Computed values

With PBE, we obtain for RuH$_3$ (#167) (external pressure of 4 GPa) a magnetic moment of 0.00 Bohr magnetons per atom.
Calculations on Ge$_3$NiP$_3$ (#4) with PBE yield a maximum spin magnetic moment on a single atom of 0.000 μB.
With SevenNet-l3i5 (machine-learned potential), we obtain for MgNi$_2$Si (#194) a min. optical phonon freq. at Γ (imag. as negative) of 97.49 cm-1.
With LDA, we obtain for ZrW$_2$Mo (#10) a density of electronic states g(E) within roughly 0.2 eV on either side of the Fermi level of 0.771 states/eV per atom and a Fermi-surface average of v$_F$ of 5.047 10⁵ m/s.
Calculations on ordered InGa$_{0.5}$Al$_{0.5}$S$_3$ (#146) with PBE+D3(BJ) yield a CBM effective mass of 0.09 m_e.
Experimentally, unstrained FeCoPtNi (alloy, Fm-3m) has a saturation moment per atom of 1.452 μB (50 K, isothermal magnetization). With PBEsol, we obtain for FeCoPtNi (#47) (biaxially strained by +2% in the (001) plane) a magnetic moment of 1.43 Bohr magnetons per atom.
Experimentally, W (Pm-3n) has a volume of 16.42 Å³/atom (diffraction). Calculations on W (Pm-3n) with r²SCAN yield a mean atomic volume of 16.2 Å3/atom.
With SevenNet-0 (machine-learned potential), we obtain for Rb$_2$PbO$_3$ (#63) a ΔH$_f$ of -1.25 eV/atom.
Calculations on Ga$_4$C (#166) (biaxially strained by +1% in the (0001) plane) with PBE yield a theoretical bandgap energy of 0.00 eV.
With GFN1-xTB (tight binding), we obtain for ordered Si$_{0.25}$Ge$_{0.75}$ (#156) a mean atomic volume of 23.7 Å3/atom.
With PBEsol, we obtain for ordered Hf$_{0.4}$Zr$_{0.2}$Ti$_{0.4}$N (#44) (biaxially strained by +2% in the (001) plane) a maximum distance from Hf to its first-shell neighbors of 2.253 angstrom and an out-of-plane strain ε$_⊥$ for the (001) orientation of -1.341 %.
With rev-vdW-DF2, we obtain for NaInBr$_4$ (#156) (-0.5% uniaxial strain parallel to [11-20]) (remark: doubtful: the gap is so narrow that the bands may be crossed or inverted) a theoretical lowest direct bandgap of 0.075 eV.
With LDA, we obtain for LiCa$_2$LaTi$_4$O$_{12}$ (#139) a ΔH$_f$ of -3.46 eV/atom.
Experiment gives SrO (cubic, Fm-3m) a Young's modulus of 143 GPa (polycrystal, 293 K, isotropic average from single-crystal data) and a Poisson's ratio of 0.21 (293 K, polycrystal average from single-crystal data). Calculations on SrO (strontium oxide) (#129) with rev-vdW-DF2 (remark: doubtful: the cell is unstable against strain in DFT) yield a Young's modulus E in the Hill approximation of 78.27 GPa and a polycrystalline Poisson's ratio ν (Hill average) of 0.198.
Calculations on vacancy-ordered double perovskite Cs2PbCl6 (Fm-3m) (+0.75% uniaxial strain along [111]) with PBE+D3(BJ) yield a CBM effective mass of 0.64 m_e.
With PBEsol, we obtain for ordered Ga$_{0.5}$Al$_{0.5}$P (#160) a D$_{calc}$ of 3.246 g/cm^3, a mean nearest-neighbour distance of 2.361 angstrom, an a-axis length of 3.857 angstrom, a cell length c of 18.90 angstrom and an average nearest-neighbor distance at the 4-coordinate Ga site of 2.361 angstrom.